Formula	Symmetry	Case	experiment	Functional	Remark	Calculated band gap [eV]
ordered MoS0.5Se1.5	-	free-standing 2D crystal, -0.75% biaxial strain in its plane	-	PBE0@PBE	-	2.8
GeSe	-	free-standing 2D crystal, -2% biaxial strain in its plane	-	HSE06@PBE	doubtful: the k-points may have missed a band edge, or a crossing of bands	1.0
ZrTi3NbN5	#107	-1.2% biaxial strain in the (001) plane	-	r²SCAN	-	0.0
LiMgZnMn3O8	R3m	-2.25% biaxial strain in the (0001) plane	-	optB88-vdW	-	0.0
Ga4Al2Sb2PN3	#6	-	-	r²SCAN	-	0.0
spinel Sn3N4	Fd-3m	-	band gap = 1.55 eV (γ, spinel)	HSE06@PBE	-	1.5
wurtzite GaP	-	-	GaP (wurtzite, P63mc): band gap = 2.13 eV (nanostructure, 4 K)	GGA-PBEsol	-	1.3
PdSn4	#68	on the lattice of AuSn4	-	GGA-PBE	-	0.0